Calculated properties

NdPO4 (P21/c) by B3LYP → average volume per atom 12.7 Å³/atom; vs experimental value: volume = 12.14 Å³/atom (diffraction)